{"compound": "Cl6KLiMn", "space_group": "P312", "system": "neutral O interstitial defect, 27-atom host supercell", "method": "optPBE-vdW", "theoretical maximum gap around the Fermi energy [eV]": 0.617, "theoretical HOMO-LUMO energy gap ΔEHL [eV]": 0.000}
{"compound": "CdHg2Zn3Te6", "space_group": "Cm", "system": "neutral Zn vacancy (site 2 of 3), 36-atom cell", "method": "DFT-PBEsol", "theoretical maximum gap around the Fermi energy [eV]": 0.454, "theoretical HOMO-LUMO energy gap ΔEHL [eV]": 0.000}
{"compound": "CaF2", "space_group": "Fm-3m", "method": "PBE0", "theoretical maximum gap around the Fermi energy [eV]": 10.13, "theoretical HOMO-LUMO energy gap ΔEHL [eV]": 10.13, "measured": "band gap 12.0 eV"}
{"compound": "InNbO4", "space_group": "P2/c", "system": "Ga substituting for Nb, 1 in 4", "method": "DFT-r2SCAN", "theoretical maximum gap around the Fermi energy [eV]": 2.908, "theoretical HOMO-LUMO energy gap ΔEHL [eV]": 0.622}
{"compound": "Cl6CsHgTl", "space_group": "P312", "method": "TASK", "theoretical maximum gap around the Fermi energy [eV]": 2.942, "theoretical HOMO-LUMO energy gap ΔEHL [eV]": 2.942}
{"compound": "tellurobismuthite (Bi2Te3)", "system": "Mn-on-Bi substitution, 1 out of 14", "method": "HSE06+D3(BJ)", "theoretical maximum gap around the Fermi energy [eV]": 0.847, "net spin magnetisation per cell [μB]": 4, "max. atomic spin moment ms [μB]": 4.438, "measured": "undoped Bi2Te3 (R-3m): band gap 0.15 eV (300 K)"}
{"compound": "NiO3Si", "space_group": "C2/c", "system": "neutral O-site vacancy (site 1 of 3), 40-atom host supercell", "method": "r²SCAN+rVV10", "theoretical maximum gap around the Fermi energy [eV]": 0.841, "theoretical HOMO-LUMO energy gap ΔEHL [eV]": 0.841}
{"compound": "MgCdZn2O4", "space_group": "Pmm2", "method": "DD-r²SCANH", "theoretical maximum gap around the Fermi energy [eV]": 3.205, "theoretical HOMO-LUMO energy gap ΔEHL [eV]": 3.205}
{"compound": "ordered In0.5Al0.5As0.25Sb0.75", "space_group": "Pm", "method": "BEEF-vdW", "remark": "doubtful: the k-points may have missed a band edge, or a crossing of bands", "theoretical maximum gap around the Fermi energy [eV]": 0.228, "theoretical HOMO-LUMO energy gap ΔEHL [eV]": 0.228}
{"compound": "B3Cd5ClO9", "space_group": "Cm", "system": "neutral B-site vacancy (site 2 of 2), 36-atom host supercell", "method": "DFT-PBEsol", "remark": "doubtful", "theoretical maximum gap around the Fermi energy [eV]": 0.633}
{"compound": "ordered Sc0.4Al0.6N", "space_group": "Imm2", "system": "neutral Sc-site vacancy, 50-atom host supercell", "method": "DFT-HSE06", "theoretical maximum gap around the Fermi energy [eV]": 1.384, "theoretical HOMO-LUMO energy gap ΔEHL [eV]": 1.376, "net spin magnetisation per cell [μB]": 3, "max. atomic spin moment ms [μB]": 0.559}
{"compound": "Cd3S7Zn4", "space_group": "Cm", "system": "neutral S-site vacancy (site 4 of 7), 28-atom host supercell", "method": "DFT-r2SCAN", "theoretical maximum gap around the Fermi energy [eV]": 2.121, "theoretical HOMO-LUMO energy gap ΔEHL [eV]": 2.121}
{"compound": "Cs3HO8Se2", "space_group": "C2/m", "system": "P-on-O substitution (site 2 of 3), 12.5% P doping", "method": "DFT-HSE06", "theoretical maximum gap around the Fermi energy [eV]": 2.450, "theoretical HOMO-LUMO energy gap ΔEHL [eV]": 2.450, "net spin magnetisation per cell [μB]": 1}
{"compound": "CaMg6VO8", "space_group": "P4/mmm", "system": "neutral O vacancy (next to 1 Ca and 5 Mg), 32-atom cell", "method": "PBE0-1/3", "remark": "doubtful", "theoretical maximum gap around the Fermi energy [eV]": 4.025}
{"compound": "CaV2O6", "space_group": "C2/m", "method": "DFT-HSE06", "theoretical maximum gap around the Fermi energy [eV]": 4.430, "theoretical HOMO-LUMO energy gap ΔEHL [eV]": 4.430}
{"compound": "chalcopyrite CuInS2", "system": "Be-on-Cu substitution, 1 out of 8", "method": "DFT-r2SCAN", "theoretical maximum gap around the Fermi energy [eV]": 0.347, "theoretical HOMO-LUMO energy gap ΔEHL [eV]": 0.000, "measured": "undoped CuInS2 (chalcopyrite, I-42d): band gap 1.55 eV (direct)"}
{"compound": "Ni2O4Si spinel", "method": "DD-r²SCANH", "theoretical maximum gap around the Fermi energy [eV]": 4.944, "theoretical HOMO-LUMO energy gap ΔEHL [eV]": 4.944, "max. atomic spin moment ms [μB]": 1.747, "measured": "Ni2O4Si (Pnma): ordered moment 2.03 μB (for Ni, 2 K, neutron powder diffraction)"}
{"compound": "CuTaO3", "space_group": "C2/m", "system": "S substituting for O (next to 1 Cu and 2 Ta), 8.33% S", "method": "DFT-r2SCAN", "theoretical maximum gap around the Fermi energy [eV]": 1.619, "theoretical HOMO-LUMO energy gap ΔEHL [eV]": 1.619, "measured": "undoped CuTaO3 (R-3c): band gap 2.23 eV (powder, diffuse reflectance)"}
{"compound": "Ag2Ba2F2SeTe", "space_group": "P4mm", "method": "DD-r²SCANH", "theoretical maximum gap around the Fermi energy [eV]": 2.850, "theoretical HOMO-LUMO energy gap ΔEHL [eV]": 2.850}
{"compound": "Br2ClRb", "space_group": "P-1", "method": "LC-ωPBE", "remark": "doubtful: the step to a band edge, which was taken from another method's bands, may not hold here", "theoretical maximum gap around the Fermi energy [eV]": 8.143, "theoretical HOMO-LUMO energy gap ΔEHL [eV]": 8.143}
{"compound": "antiperovskite Sr3SnO", "space_group": "Pm-3m", "method": "HISS", "theoretical maximum gap around the Fermi energy [eV]": 0.330, "theoretical HOMO-LUMO energy gap ΔEHL [eV]": 0.330}
{"compound": "tetragonal perovskite HfO3Sr", "system": "Mg-on-Sr substitution, 1 out of 6", "method": "DFT-HSE06", "theoretical maximum gap around the Fermi energy [eV]": 5.700, "theoretical HOMO-LUMO energy gap ΔEHL [eV]": 5.700, "measured": "undoped HfO3Sr (cubic perovskite, Pm-3m): band gap 6.1 eV"}
{"compound": "4H-CSi", "system": "Mn-on-Si substitution (site 2 of 2), 1 out of 16", "method": "DD-r²SCANH", "theoretical maximum gap around the Fermi energy [eV]": 0.439, "theoretical HOMO-LUMO energy gap ΔEHL [eV]": 0.218, "net spin magnetisation per cell [μB]": 3, "max. atomic spin moment ms [μB]": 3.337, "measured": "undoped CSi (4H, P63mc): band gap 3.2 eV (298 K)"}
{"compound": "Mg2O4Si", "space_group": "Cmc21", "method": "r²SCAN+SOC", "theoretical maximum gap around the Fermi energy [eV]": 5.714, "theoretical HOMO-LUMO energy gap ΔEHL [eV]": 5.714, "measured": "Mg2O4Si (forsterite, Pnma): band gap 8.7 eV (300 K, normal-incidence specular reflectance)"}
{"compound": "ordered Mg0.5Zn0.5Co2S4", "space_group": "F-43m", "method": "DD-r²SCANH", "theoretical maximum gap around the Fermi energy [eV]": 1.685, "theoretical HOMO-LUMO energy gap ΔEHL [eV]": 1.685}
{"compound": "stillwellite-type BO5PSr", "method": "DFT-HSE06", "theoretical maximum gap around the Fermi energy [eV]": 7.428, "theoretical HOMO-LUMO energy gap ΔEHL [eV]": 7.428}
{"compound": "HfMoO4", "space_group": "I41/amd", "system": "Cr-on-Mo substitution, 1 out of 4", "method": "r²SCAN0", "remark": "doubtful", "theoretical maximum gap around the Fermi energy [eV]": 2.519}
{"compound": "Br4InK2Na", "space_group": "P2/m", "system": "Mg-on-Na substitution, 1 out of 4", "method": "DD-r²SCANH", "theoretical maximum gap around the Fermi energy [eV]": 3.594, "theoretical HOMO-LUMO energy gap ΔEHL [eV]": 0.062, "net spin magnetisation per cell [μB]": 1, "max. atomic spin moment ms [μB]": 0.073}
{"compound": "2H-BaNiO3", "space_group": "P63/mmc", "system": "Rh substituting for Ni, 1 in 6", "method": "OFR2", "theoretical maximum gap around the Fermi energy [eV]": 0.743, "theoretical HOMO-LUMO energy gap ΔEHL [eV]": 0.147}
{"compound": "MgS4SnTl2", "space_group": "I-42m", "system": "Sb-on-Sn substitution, 1 out of 4", "method": "evGW@r²SCAN", "theoretical maximum gap around the Fermi energy [eV]": 0.863, "theoretical HOMO-LUMO energy gap ΔEHL [eV]": 0.730}
{"compound": "Cl5Cs2OTa", "space_group": "I4mm", "method": "DD-r²SCANH", "theoretical maximum gap around the Fermi energy [eV]": 6.016, "theoretical HOMO-LUMO energy gap ΔEHL [eV]": 6.016}
{"compound": "Al2InN4Y", "space_group": "P3m1", "system": "neutral interstitial In, 32-atom supercell, +3% in-plane biaxial strain, (0001)-oriented in the ordered crystal's frame", "method": "DFT-HSE06", "theoretical maximum gap around the Fermi energy [eV]": 0.542, "theoretical HOMO-LUMO energy gap ΔEHL [eV]": 0.000}